{"formula": "CsCoS2", "sg": "Immm", "xc": "r²SCAN", "formation energy per atom [eV/atom]": -0.86}
{"formula": "LiAlO2 (lithium aluminate)", "sg": "Fd-3m", "expt.": "LiAlO2 (P41212): formation enthalpy -1190 kJ/mol (298 K, Kubaschewski's thermochemical tables)", "xc": "r²SCAN", "formation energy per atom [eV/atom]": -2.96}
{"formula": "Zr5ZnGa2", "sg": "Cmcm", "xc": "r²SCAN", "total magnetic moment per atom [μB per atom]": 0.18}
{"formula": "NiMnUO6", "sg": "P312", "xc": "r2SCAN+U", "D_calc [g/cm^3]": 7.51}
{"formula": "Th3NbInSn4", "sg": "Cmcm", "xc": "r²SCAN", "formation energy per atom [eV/atom]": -0.51}
{"formula": "(SeCl3)(SO3Cl)", "sg": "P-3", "xc": "r2SCAN+D4", "mean atomic volume [Å^3/atom]": 22.3}
{"formula": "MgH2SO4F2", "sg": "C2/c", "xc": "r2SCAN+rVV10", "formation energy per atom [eV/atom]": -1.98}
{"formula": "proustite (silver thioarsenite)", "expt.": "optical gap 2.01 eV (with the transitions taken as indirect, at an unstated temperature, from a Tauc plot)", "xc": "r²SCAN", "calculated E_gap [eV]": 1.34}
{"formula": "BeThN", "sg": "Cmcm", "xc": "r²SCAN", "formation energy per atom [eV/atom]": -1.18}
{"formula": "LiSrAlAs2", "sg": "P2/m", "xc": "HSE06", "calculated minimum direct band gap [eV]": 1.17}
{"formula": "cubic Laves phase NbCo2", "expt.": "formation enthalpy -13.7 kcal/mol, or -0.198 eV/atom (298 K)", "xc": "GGA-PBE", "formation energy per atom [eV/atom]": -0.16}
{"formula": "CrNiGe", "sg": "Pnma", "xc": "r²SCAN", "bulk modulus B [GPa]": 133}
{"formula": "Ba8Mn13Pd3O40", "sg": "P2/m", "xc": "r2SCAN+U", "mean atomic volume [Å^3/atom]": 12.4}
{"formula": "Eu3SnI8", "sg": "R-3m", "xc": "r2SCAN+rVV10", "remark": "the magnetic order is undecided", "largest atomic magnetic moment [Bohr magnetons]": 6.93, "saturation magnetization [T]": 0.48, "magnetic energy difference ΔE = E_other − E_FM (lowest-energy other order) [meV per magnetic atom]": 0.0}
{"formula": "KErS2", "sg": "R-3m", "xc": "r2SCAN+rVV10", "remark": "4f moments left out", "total magnetic moment per atom [μB per atom]": 0.00}
{"formula": "Sc3As2", "sg": "R-3", "xc": "r²SCAN", "D_calc [g/cm^3]": 4.68, "E_hull (compound itself excluded from the hull) [meV per atom]": 70, "energy of cohesion [eV/atom]": 4.82, "density of states at the Fermi energy [per eV per atom]": 0.61}